{"formula": "potassium aluminum selenide (K₃AlSe₃)", "sg": "P2₁/c", "xc": "r2SCAN+rVV10", "formation enthalpy [eV per atom]": -1.39}
{"formula": "bismuth titanium oxide (Bi₄Ti₃O₁₂)", "sg": "I4/mmm", "xc": "r2SCAN shifted to the HSE06 gap", "index of refraction at 589 nm for light polarized perpendicular to the c-axis": 2.64, "nc(589 nm)": 2.55, "lab value": "Bi4Ti3O12 (phase not stated): refractive index 2.59 (single crystal), refractive index 2.6725 (at 589 nm)"}
{"formula": "calcium arsenide (Ca₃As₂)", "sg": "R3̄c", "xc": "r2SCAN+rVV10", "mean Bader effective charge QB of Ca [e]": 1.42, "mean Bader effective charge QB of As [e]": -2.13}
{"formula": "SnNbMoO6", "sg": "P42nm", "xc": "hybrid DFT (HSE06)", "magnitude of the largest Mo magnetic moment within atomic spheres [μ_B]": 1.71}
{"formula": "Ba₂OF₂", "sg": "Ibam", "xc": "DFT (r2SCAN)", "theoretical minimum vertical gap between the valence and conduction bands [eV]": 3.89}
{"formula": "BiCuOS", "sg": "C222₁", "xc": "hybrid DFT (HSE06)", "theoretical band gap [eV]": 1.85, "lab value": "BiCuOS (tetragonal ZrCuSiAs type, P4/nmm): band gap 1.1 eV (powder, 300 K, UV-Vis diffuse reflectance)"}
{"formula": "Sr₂PtAgIn₄ intermetallic", "sg": "Amm2", "xc": "DFT (r2SCAN)", "plasma frequency ωp [eV]": 4.30, "Fermi-surface rms average of vF [×10⁵ m/s]": 6.71, "figure of merit ρ0λ [×10⁻¹⁶ Ω m²]": 19.2, "ωp,min [eV]": 3.79, "ωp,max [eV]": 4.58, "resistivity × MFP along the best axis [×10⁻¹⁶ Ω m²]": 17.7}
{"formula": "MgAg3Al2", "sg": "P4/mmm", "xc": "DFT (r2SCAN)", "magnitude of the Al quadrupole coupling constant [MHz]": 1.50, "Al NQR frequency ν_NQR (highest line) [MHz]": 0.449}
{"formula": "C₁₃H₂₀BNO₂", "sg": "P1̄", "xc": "r2SCAN+rVV10", "effective mass of electrons [m₀]": 4.10}
{"formula": "rubidium aluminum silicide (RbAlSi)", "sg": "P4/nmm", "xc": "DFT (r2SCAN)", "magnitude of the Al quadrupole coupling constant [MHz]": 1.47, "Al NQR frequency ν_NQR (highest line) [MHz]": 0.441, "electric field gradient (EFG) Vzz at silicon nuclei [×10²¹ V/m²]": -1.15, "asymmetry parameter η of the Si EFG tensor": 0.00}
{"formula": "Ba₂CaGa intermetallic", "sg": "P4/mmm", "xc": "DFT (r2SCAN)", "mean Bader effective charge QB of Ba [e]": 0.92, "mean Bader effective charge QB of Ca [e]": -0.31, "mean Bader effective charge QB of Ga [e]": -1.53}
{"formula": "La₄RhAg intermetallic", "sg": "F4̄3m", "xc": "DFT (r2SCAN)", "formation enthalpy [eV per atom]": -0.40}